First-principles data

With r²SCAN+rVV10, we obtain for Cs3AlBi2 (space group C2/m, no. 12) (temperature: 300) a κL,c(300 K) from DFT (r2SCAN) + phonon BTE of 0.28 W/mK.
Calculations on ScAl2V8(BO3)11 (space group R32, no. 155) with r²SCAN yield a modulus of rigidity of 93 GPa and a Young's modulus E of 243 GPa.
Calculations on Na3AgCu4O8 (space group P2/m, no. 10) with r²SCAN+U yield a ΔHf of -0.96 eV atom⁻¹.
With r²SCANh, we obtain for K7NaNb8O16F16 (space group Pm) a bandgap calculated with spin–orbit coupling (SOC) of 3.81 eV and an energy above the lowest-energy combination of other phases of 30 meV/atom.
Calculations on LiCu4B10C10N10I5 (space group P1, no. 1) (gap: HSE06, wavelength: 589, thickness: 500) with an independent-particle absorption spectrum (r²SCAN+rVV10, shifted to HSE06's gap) yield an optical anisotropy Δn (589 nm) of 0.441.
Calculations on Ho5Si3C (space group P63/mcm, no. 193) with r²SCAN yield a width of the photon-energy range with indefinite permittivity of 0.00 eV, a C*ab of 7, a L* of 73, an a* (+ red, − green) of -6, a color coordinate b* of 1 and a minimum principal-axis plasma energy ħω_p,min of 1.24 eV.
With r²SCAN, we obtain for Na2Nd3Te2Se3 (space group R3m, no. 160) a density ρ of 5.47 g/cc, an energy above the lowest-energy combination of other phases of 31 meV/atom and a density of states at the Fermi energy of 0.16 per eV per atom.
Calculations on LiLaCu2O4 (space group I4/mmm, no. 139) with r²SCAN+U yield a modulus of rigidity of 66 GPa and a Young's modulus E of 171 GPa.
With r²SCAN+rVV10, we obtain for YWB4 (space group Pbam, no. 55) a m*e along the lightest axis of 0.41 mₑ, an electron effective mass in the heaviest direction of 0.71 mₑ, a vertical energy gap from the conduction band edge to the next band up of 0.47 eV, a minimum interband spacing to the next-higher band over near-edge electron states of 0.11 eV, a splitting between the spin-up and spin-down conduction band minima of 0.00 eV and a mh* along the lightest direction of 0.15 mₑ.
Calculations on Na3CaSi8 (space group P-4m2, no. 115) with r²SCAN yield a magnetic moment of 0.00 Bohr magnetons per atom.
With r²SCAN, we obtain for Cs2Ga2O(AsO4)2 (space group P-1, no. 2) a volume per atom of 18.1 Å³ per atom.
Calculations on CsK2GaOS2 (space group P21/c, no. 14) (temperature: 300) with Boltzmann equation in PET-MAD, on a structure that the potential relaxed and DFT didn't yield an off-diagonal share of the lattice thermal conductivity at room temperature in an MLIP-based BTE calculation of 50.21 %, a four-phonon scattering rate normalized to the total rate for heat-carrying phonons at room temperature (BTE with MLP force constants) of 17.9 %, a thermal-conductivity-weighted median phonon mean free path at room temperature from the BTE with a machine-learning interatomic potential of 2.5 nm, an aa component of the lattice thermal conductivity tensor at room temperature (phonon Boltzmann equation, ML interatomic potential) of 0.50 W/mK, a BTE-calculated LTC along the b axis at room temperature using a machine-learning force field (MLFF) of 0.37 W/mK and a κL,c(300 K) from MLIP + phonon BTE of 0.47 W/mK.
Calculations on corundum-type titanium sesquioxide with r²SCAN yield a density ρ of 4.63 g/cc, an energy above the lowest-energy combination of other phases of -21 meV/atom, a cohesive energy per atom of 6.74 eV atom⁻¹ and a density of states at the Fermi energy of 0.22 per eV per atom. Experimentally, it has a density of 4.578 g/cm³ (α-Al2O3 type, 300 K, X-ray density) and a cohesive energy of 6.7 eV per atom (heat of atomization of crystalline solid).
With r²SCAN, we obtain for Ba3Lu2Mg2Zn3O11 (space group F-43m, no. 216) a modulus of rigidity of 49 GPa and a Young's modulus E of 128 GPa.
With r²SCAN, we obtain for LuNi2O4 (space group Fd-3m, no. 227) a ΔHf of -1.96 eV atom⁻¹.
Calculations on BaY6Si3B6O24F2 (space group P3m1, no. 156) with r²SCAN yield a volume per atom of 10.9 Å³ per atom. Experiment gives BaY6Si3B6O24F2 (P3) a volume of 10.99 Å³/atom (diffraction).